Calculations on hexagonal ScAgZn4 in P63mc, hexagonal with HISS yield an atomic volume of 16 Å3/atom.

With r2SCAN+rVV10, we obtain for trigonal AgSnGaF6 in P3, trigonal an atomic volume of 13 Å3/atom.

Calculations on rhombohedral In2B2P3Sb in R3m, rhombohedral with PET-MAD-S 1.6 (machine-learned potential) yield an atomic volume of 20 Å3/atom.

With HISS, we obtain for monoclinic BaSr3Pt4Te4 in C2/m, monoclinic (uniaxial [010] strain of +1%) an atomic volume of 27 Å3/atom.

With rSCAN, we obtain for tetragonal ordered Ta0.5Nb0.5W3 in P4/mmm, tetragonal an atomic volume of 16 Å3/atom.

Calculations on tetragonal ordered Cd0.5Zn0.5O in I-42d, tetragonal with PBEsol yield an atomic volume of 14 Å3/atom.

Calculations on cubic CrAl12 in Im-3, cubic with PBEsol yield an atomic volume of 16 Å3/atom.

Experiment gives CsMnBr3 (P63/mmc) a volume of 32.76 Å³/atom (diffraction). Calculations on cubic cesium manganese bromide in Pm-3m, cubic with HSE06 yield an atomic volume of 32 Å3/atom.

In experiments on unstrained C26H12Br4GaS14 (P21/m), the volume is 16.26 Å³/atom (298 K, diffraction). Calculations on C26H12Br4GaS14 in P21/m (+1.6% biaxial strain in the (001) plane) with rVV10 yield an atomic volume of 16 Å3/atom.

Calculations on SnSi2 in Pmna (+3% uniaxial strain along [010]) with PBEsol yield an atomic volume of 24 Å3/atom.

Calculations on FeSi-type PtAl (uniaxial [110] strain of +1.5%) with r2SCAN+SOC yield an atomic volume of 15 Å3/atom.

Calculations on rhombohedral ZrNb3Se8 in R-3m, rhombohedral with rev-vdW-DF2 yield an atomic volume of 23 Å3/atom.

Experimentally, unstrained Nb3Sn (Pm-3n) has a volume of 18.33 Å³/atom (diffraction). Calculations on cubic niobium-tin ((001) in-plane biaxial strain of +3%) with r²SCAN yield an atomic volume of 19 Å3/atom.

In the lab, C18Br6 (Fdd2) at ambient pressure shows a volume of 19.28 Å³/atom (150 K, diffraction). With SevenNet-l3i5+D3(BJ) (machine-learned potential), we obtain for orthorhombic C18Br6 in Fdd2, orthorhombic (at 3 GPa) an atomic volume of 16 Å3/atom.

With PBEsol, we obtain for tetragonal NaCd2InSe4 in I-42m, tetragonal an atomic volume of 29 Å3/atom.

With PBEsol, we obtain for triclinic Cu2CdHfSe4 in P1, triclinic an atomic volume of 24 Å3/atom.